First-principles data

We ran r²SCAN on intermetallic Mn4RuIr2Ga in I-4m2 and found that its density is 11.62 g/cm³, its energy above competing phases is 90 meV/atom, its cohesive energy is 4.86 eV/atom and its states at Fermi level is 0.53 per eV per atom.

We ran DD-r²SCANH with spin-orbit coupling on In2GeTe4 in I-4 and found that its excess of the least direct gap over the band gap by DD-r2SCANH is 0.51 eV.

We ran r²SCAN+U on CaMn2O4 marokite and found that its net moment is 0.00 μB/atom.

We ran PBEsol+DMFT at 600 K with a fixed double counting, paramagnetic on Ca2NiZn2P3 (calcium nickel zinc phosphide) in P63/mmc and found that its paramagnet's gap by DMFT is 0.0 eV, its mass enhancement by DMFT is 1.60, its electronic heat capacity coefficient γ by DMFT, per formula unit is 10.1 mJ/(mol K²), its largest instantaneous local moment along one axis by DMFT is 0.97 μB and its paramagnet's largest lasting local moment along one axis by DMFT is 0.20 μB.

When vanadium ditelluride in C2/m (double counting: fixed, kelvin: 600) is calculated with PBEsol+DMFT at 600 K with a fixed double counting, paramagnetic, the paramagnet's gap by DMFT is 0.0 eV, the mass enhancement by DMFT is 2.20, the electronic heat capacity coefficient γ by DMFT, per formula unit is 19.7 mJ/(mol K²), the paramagnet's largest lasting local moment along one axis by DMFT is 1.10 μB and the largest instantaneous local moment along one axis by DMFT is 2.19 μB.

When the LiCa4B3N6(310) surface in Im-3m is calculated with r²SCAN, the surface energy is 1.43 J/m2.

We ran PBEsol+DMFT at 600 K with a fixed double counting on Ca3Fe3As5P in P-1 (double counting: fixed, bands: pbesol, kelvin: 600) and found that its magnetic ions' share of the states at the poorer edge of the gap by DMFT, taken as 0 if there is no gap or a wide band sets it is 0.00 %.

We ran r²SCAN on Li12Ba6Fe6InAl5As16P2 in Pmm2 and found that its net moment is 0.00 μB/atom.

When GaV2O4 (gallium vanadium oxide) in C2/c is calculated with r²SCAN+U (remark: not an altermagnet), the spin polarisation of a current along its best direction is 0.00 %, the largest altermagnetic splitting is 0.00 eV and the mean altermagnetic splitting is 0.000 eV.

We ran r²SCAN+rVV10 on AuSnBO4 in P1 and found that its energy of formation is -1.69 eV/atom.

When the (110) facet of Ca21Bi8Br18 (calcium bismuth bromide) in Fm-3m is calculated with r²SCAN, the surface energy is 0.44 J/m2.

When Ca2La4Ni3N6 (calcium lanthanum nickel nitride) in Immm is calculated with r²SCAN (remark: the magnetic order is undecided), the largest atomic moment is 0.53 μB, the magnetisation is 0.00 T, the size of the spin polarisation at Fermi level is 0.00 % and the lead of parallel spins over the best other order is -2.4 meV per magnetic atom.

We ran r²SCAN on AlTa3N6 (aluminum tantalum nitride) in I41/amd and found that its net moment is 0.00 μB/atom.

We ran r²SCAN+rVV10 on Fe3Zn3As4 (iron zinc arsenide) in C2/m and found that its net moment is 0.00 μB/atom.

When intermetallic SrZnSn2 in P21/m is calculated with r²SCAN, the density is 5.93 g/cm³, the cohesive energy is 2.91 eV/atom and the states at Fermi level is 0.228 per eV per atom.

When intermetallic NbFe2Au7 in P4/mmm is calculated with r²SCAN, the energy of formation is 0.13 eV/atom.

We ran r²SCAN on the intermetallic Hf2ZrTaFe8(0001) surface in P3m1 and found that its surface energy is 2.51 J/m2.

We ran r²SCAN on Na2SnIrO6 (sodium tin iridium oxide) in P21/c and found that its volume is 11.3 Å³/atom.

When Ge3As6S in P4/mmm is calculated with r²SCAN+rVV10, the calculated band gap is 0.00 eV.

When BPTeSe3 in P-1 is calculated with r²SCAN+rVV10, the net moment is 0.00 μB/atom.

When MnPdGe2 in Pmn21 is calculated with r²SCAN, the volume is 15.9 Å³/atom.

When intermetallic Zr3CoZn in Pmc21 is calculated with r²SCAN, the density is 7.01 g/cm³, the energy above competing phases is 39 meV/atom, the cohesive energy is 4.87 eV/atom and the states at Fermi level is 0.73 per eV per atom.

When Au4MoTe4 (gold molybdenum telluride) in P21/m is calculated with r²SCAN+rVV10, the density is 10.60 g/cm³, the energy above competing phases is 98 meV/atom, the cohesive energy is 3.52 eV/atom and the states at Fermi level is 0.24 per eV per atom.

We ran r²SCAN on the (100) facet of Mn4Rh2Cu2N (manganese rhodium copper nitride) in I4/mmm and found that its work function is 4.27 eV.

We ran r²SCAN+rVV10 on Mn8Rh7Cu in Pm-3m and found that its volume is 13.7 Å³/atom.

We ran r²SCANh on FeF3 in I-4 and found that its calculated least direct gap is 2.38 eV, its density is 2.84 g/cm³ and its energy above competing phases is 278 meV/atom. Experiment gives FeF3 (hexagonal) a density of 3.52 g/cm³.

We ran r²SCAN on Fe3Al in Pm-3n and found that its calculated band gap is 0.00 eV. As measured, Fe3Al (Fm-3m) has a band gap of 0 eV (metallic, no gap).

When Au2P2S6 in C2/c is calculated with LAK, the net moment is 0.00 μB/atom.

When thallium hexachlorostannate in Fm-3m is calculated with HSE, the calculated least direct gap is 3.78 eV.

When intermetallic Mn2FeGa in Cmcm is calculated with r²SCAN (remark: the magnetic order is undecided), the largest atomic moment is 3.35 μB, the magnetisation is 1.97 T, the size of the spin polarisation at Fermi level is 47 % and the lead of parallel spins over the best other order is 2 meV per magnetic atom. In experiments on Mn2FeGa (tetragonal Heusler (D0_22-type), I4/mmm), the saturation moment per atom is 0.1775 μB (5 K, magnetometry).

We ran r²SCAN+rVV10 on W2S5 (tungsten sulfide) in P1 and found that its volume is 19.4 Å³/atom.

When RbLiC2 in P4/nmm is calculated with diffusion Monte Carlo on cohesion (with LDA's fixed nodes), the cohesive energy by diffusion Monte Carlo is 4.38 eV per atom.